First-principles data

compound  symmetry  theory  remark  result  expt.
Ge2 I6 Ru1  C2/m, No. 12  HSE06  -  calculated least direct gap 1.52 eV  -
K2BeP2  Pnma  HSE06  -  calculated least direct gap 2.05 eV  -
ordered Rb0.5Li0.5Cl  I4/mcm, No. 140  r2SCAN+rVV10  -  calculated least direct gap 6.13 eV  -
Ag2 Ba1 Te2  Pnma, No. 62  HSE06  -  calculated least direct gap 1.46 eV  -
F2 Li1 Lu1 O1  P2_1/c, No. 14  PBEsol  -  calculated least direct gap 4.76 eV  -
Lu1 O4 Sb1  C2/c, No. 15  HSE06  -  calculated least direct gap 4.05 eV  -
Cl6 Cs2 Li1 Mo1  Imm2, No. 44  r2SCAN+U+rVV10  -  calculated least direct gap 3.42 eV  -
Al2 C1 N2 Si1  P3m1, No. 156  HSE06  -  calculated least direct gap 4.42 eV  -
zirconium(IV) sulfide (ZrS2)  P6_3mc, No. 186  HSE06  -  calculated least direct gap 2.42 eV  -
K2Zr2S5  C2/m  HSE06  -  calculated least direct gap 2.00 eV  -
chalcopyrite LiInSe2  I-42d  HSE06  -  calculated least direct gap 2.57 eV  LiInSe2 (Pna21): band gap 2.83 eV (300 K, UV-vis-NIR transmission)
KMg(CO3)(HCO3)·H2O  P2_1, No. 4  PBE0  -  calculated least direct gap 7.22 eV; density 2.06 g/cm³; energy above competing phases 32 meV/atom  -
Hf1 Li1 Pd1 Tl1  F-43m, No. 216  HSE06  -  calculated least direct gap 1.58 eV  -
SrP2O4F4  P4/nbm  r2SCAN+rVV10  -  calculated least direct gap 6.51 eV  -
SrCaPb  P-62m  r2SCAN  -  calculated least direct gap 0.09 eV  -
HgZn2F6  Pmn21  HSE06  -  calculated least direct gap 3.44 eV  -
RbAgHfF6  Cc  HSE06  -  calculated least direct gap 5.53 eV  -
Ag2AuSbS3  Cc  HSE06  -  calculated least direct gap 2.26 eV  -
WB3P5  R3m  r2SCAN  -  calculated least direct gap 1.06 eV  -
F1 O3 Ta1 Zn1  Pc, No. 7  B3LYP  -  calculated least direct gap 6.12 eV; density 7.27 g/cm³  -
vanadium antimonate (VSbO4)  P2_1/m, No. 11  r2SCAN+rVV10  -  calculated least direct gap 2.54 eV  -
Na2 P2 Pd1  P2_1/c, No. 14  HSE06  -  calculated least direct gap 1.19 eV  -
sodium phosphate monobasic (NaH2PO4)  Fdd2, No. 43  PBE0  -  calculated least direct gap 8.16 eV; density 2.42 g/cm³  NaH2PO4 (P21/c): density 2.36 g/cm³
Mn1 Na2 O2  Cccm, No. 66  r2SCAN  -  calculated least direct gap 1.26 eV  -
Be2 Gd1 La1 O5  P-1, No. 2  r2SCAN  -  calculated least direct gap 4.17 eV  -
Al1 Ba2 Nd1 O5  P2_1, No. 4  HSE06  4f levels left out  calculated least direct gap 5.31 eV  -
Au1 K1 O2 Rb2  Pnnm, No. 58  HSE06  -  calculated least direct gap 3.14 eV  -
RbCuCl2F  I4/mcm  HSE06  -  calculated least direct gap 3.42 eV  -
Rb4Ge9  I4mm  HSE06  -  calculated least direct gap 2.26 eV  -
Ag1 F1 Sr1 Te1  P4/nmm, No. 129  HSE06  -  calculated least direct gap 2.19 eV; density 6.20 g/cm³; energy above competing phases -5 meV/atom  -
magnesium ferrite (MgFe2O4)  Imma, No. 74  r2SCAN+rVV10  -  calculated least direct gap 1.22 eV  -
Cl6 Mo1 Rb1 V1  P3m1, No. 156  HSE06  -  calculated least direct gap 2.78 eV; density 2.68 g/cm³  -